Computed values

Formula; Symmetry; System; Method; Remark; Total magnetic moment per atom [μ_B/atom]; experiment
VAlO3; R-3; -1.5% biaxial strain in the (0001) plane; revPBE; -; 0.40; -
intermetallic Fe₃Ni₅Zn₂; P4/mmm; -0.75% (001) biaxial strain; PBE; -; 1.01; -
FeAl; Pm-3m; -; WC; -; 0.35; -
L12 PtNi₃; -; -; SCAN; -; 0.74; "saturation moment per atom = 0.38 μB (Cu3Au type (L1_2), ordered, annealed, ordered; extrapolated to 0 K)"
LiFeAs₂O₇; C2; -; r²SCAN; -; 0.00; -
BiMnO₂S; P4mm; same cell size and shape as BiCoO₂S; PBE; -; 0.80; -
NiO; R-3m; +3% uniaxial strain along [11-20]; LDA+U; -; 0.00; -
lithium molybdenum oxide (Li₄MoO₄); I4/m; -; PBE; -; 0.07; -
dicobalt silicide; Fm3̄m; (001)-layered antiferromagnetic order; PBE; -; 0.00; -
intermetallic FeWSn₂; P2₁; +1.6% (010) biaxial strain; PBEsol; -; 0.52; -
spinel FeCr2S4; Fd-3m; -; PBE; -; 0.29; saturation moment per atom = 0.2686 μB (normal spinel, single crystal, 4.2 K, SQUID magnetometry)
manganese mercury silicide (Mn₂HgSi); Pmmm; same cell size and shape as Mn₂HgGe; PBE; -; 1.39; -
Ni₈CAs; P4/mmm; -; PBEsol; -; 0.17; -
gadolinium copper antimonide (GdCuSb); P6₃/mmc; -; PBEsol; -; 2.45; -
Sr2TiRuO6; P4/mmm; on the lattice of Ba2TiRuO6; r²SCAN; -; 0.20; -
EuAu4As4P2; C2/c; -; PBE+U; -; 0.65; -
iron platinum germanide (FePtGe₂); P2₁; +2.4% (001) biaxial strain; PBE; -; 0.00; -
silver cadmium nickel selenide (Ag₃CdNiSe₄); P4̄3m; ε_[001] = -0.5%, uniaxial; PBE; -; 0.12; -
intermetallic EuAuCd; Pnma; -; PBE+U; -; 2.40; -
CaV₂SiO₆; C2; -; PBE+U; -; 0.40; -
potassium chromium oxide (K₂Cr₈O₁₇); C2/m; -; r²SCAN; -; 0.59; -
CdCl2-type NiCl2; R-3m; at 3 GPa; SCAN; -; 0.67; -
layered lithium nickel dioxide; R3̄m; +0.75% (0001) biaxial strain; PBEsol; -; 0.25; -
manganese nickel silver phosphide (Mn₃Ni₂AgP₃); Amm2; -; r²SCAN; -; 1.03; -
V₄Fe₂O₉F₃; P1; -; PBE+U; -; 0.39; -
Fe6CoPdNi2; P4mm; -1.5% uniaxial strain along [100]; PBEsol; -; 1.88; -
Mn₅SbO₁₂; C2/m; +3.6% (001) biaxial strain; LDA+U; -; 0.89; -
NiClBr; -; sheet; HSE06; -; 0.67; -
oxygen-deficient perovskite Ca₂Mn₂O₅; Pbam; -; PBE+U; -; 0.89; -
intermetallic SrMnPb₂; I4/mmm; -; PBE; not the ground state; 0.93; -
CoFe; I41/amd; -; PBE; -; 2.05; CoFe (Pm-3m): saturation moment per atom = 2.4 μB (nearly complete atomic order)
VS2; -; sheet, on the lattice of NbS2; PBEsol; -; 0.27; -